Simulation summary

| Crystal | Space group | Case | Theory | Remark | Result | expt. |
|---|---|---|---|---|---|---|
| W3GeSi5 | Cm, No. 8 | - | PET-MAD-S 1.6 (machine-learned potential) | - | formation energy -0.22 eV/atom | - |
| Al6As3Sb2P | Cm | - | PBE+D4 | - | formation energy -0.33 eV/atom | - |
| Sr2VO4 | - | (001)-cut slab, about 13 Å thick, with calcium in place of the outermost strontium | PBEsol | - | electron work function 2.59 eV | - |
| InGa3O6 | Cm, No. 8 | - | PBE | - | mean Ga–neighbor distance (4 nearest neighbors) 1.923 Å | - |
| Pt2GeSi | Pmn21, No. 31 | - | PET-OMAD-S (machine-learned potential) | - | atomic volume 15.5 Å3/atom | - |
| Zn4HfSnO8 | F-43m, No. 216 | - | MACE-MPA-0 (machine-learned potential) | - | Hill-averaged shear modulus GH 48.37 GPa; polycrystalline Young's modulus (Hill) 130.5 GPa; max. Γ phonon freq. (computed cell) 708.7 cm^-1; enthalpy of mixing ΔH_mix from the Fd-3m end members Zn2SnO4 and Zn2HfO4 -1.777 meV per atom; VRH Poisson's ratio 0.349; polycrystalline longitudinal elastic wave velocity vl 5.548 km s⁻¹ | - |
| La2BiO2 | I4/mmm | (101) surface, 11.6 Å film | PBE | - | D(E) averaged from about 0.2 eV below to about 0.2 eV above EF 0.128 states/eV per atom | - |
| Ta2VN3 | P-62m, No. 189 | - | PBEsol | - | elastic tensor component C33 710.6 GPa; elastic tensor component C44 195.6 GPa; VRH Poisson's ratio 0.263; polycrystalline longitudinal elastic wave velocity vl 7.025 km s⁻¹; transverse elastic wave velocity in the polycrystal 3.986 km s⁻¹; Debye characteristic temperature from elastic data 599.8 K | - |
| SiGe | C2/m | neutral Ge-on-Si antisite (site 3 of 3), 36-atom cell | r2SCAN | - | calculated largest energy gap near the Fermi level 0.677 eV; calculated energy of the lowest unoccupied state relative to the highest occupied state 0.677 eV | Si0.5Ge0.5 (alloy, amorphous): optical gap = 1.43 eV (film, hydrogenated a-Si,Ge:H, about 50 at.% Ge, magnetron sputtered, Tauc plot) |
| PtCuSn2 | P-3m1, No. 164 | (10-10) surface plane, 14.1-Å-thick slab | RPBE | doubtful: the k-mesh, or the interpolation on it, may be too coarse | D(E) averaged from about 0.2 eV below to about 0.2 eV above EF 0.389 states/eV per atom | - |
| TiCrO4 | Cmmm | (010) surface, 9.7 Å film | PBE | - | γ_surf 0.51 J/m² | - |
| ZrSn2S6 | - | atomically thin sheet | PBEsol | - | ionisation energy 6.57 eV | - |
| Ta3CrSe8 | - | arsenic substitutional on selenium (site 3 of 4) in a sheet, 1 out of 24 | r2SCAN | doubtful | net spin magnetisation per cell 4.484 μB | - |
| AuCd | R-3m, No. 166 | (11-20) surface plane, 6.0-Å-thick slab | PET-OMat-S (machine-learned potential) | - | γ_surf 0.51 J/m² | - |
| α-Bi2Se3 | - | atomically thin sheet, 3 ML | MACE-MPA-0+D3(BJ) (machine-learned potential) | - | energy of cleavage 0.37 J/m² | - |
| monoclinic Ga2O3 | - | (100) surface plane, 11.9-Å-thick slab | PBEsol | - | E_vac − E_CBM 4.87 eV | electron affinity = 4 eV (single crystal, (100) face, photoemission spectroscopy) |
| CaCl2 | Fm-3m, No. 225 | - | MACE-MPA-0 (machine-learned potential) | - | atomic volume 25.6 Å3/atom | CaCl2 (Pnnm): volume = 28.09 Å³/atom (diffraction) |
| InAlPAs | R3m, No. 160 | (11-20) surface plane, 6.1-Å-thick slab | r2SCAN | - | ionisation energy 5.52 eV | - |
| PbCdTe2 | R-3m, No. 166 | - | PBE | - | Hill-averaged shear modulus GH 17.47 GPa; polycrystalline Young's modulus (Hill) 46.08 GPa; elastic tensor component C11 64.79 GPa; elastic tensor component C12 31.00 GPa; elastic tensor component C13 32.25 GPa; elastic tensor component C33 61.69 GPa | - |
| Al5P4As | R3m, No. 160 | - | HSE06 | - | calculated largest energy gap near the Fermi level 1.989 eV; calculated energy of the lowest unoccupied state relative to the highest occupied state 1.989 eV | - |
| HfTaN2 | P-6m2, No. 187 | - | PBE | - | elastic tensor component C33 578.5 GPa; elastic tensor component C44 139.4 GPa | - |
| AlB2 | P6/mmm | (11-20) surface, 10.5 Å film | LDA | doubtful: it includes the strain energy of another functional's geometry | γ_surf 2.46 J/m² | - |
| WMoGe2Si2 | - | (100)-cut slab, approximately 8 Å thick, indexed in the ordered unit cell, with V on the outermost Ge sites | PBE | - | total magnetic moment per atom 0.15 μB per atom | - |
| α-CsCl | Pm-3m, No. 221 | (110) surface plane, 14.4-Å-thick slab | SevenNet-0 (machine-learned potential) | - | γ_surf 0.13 J/m² | - |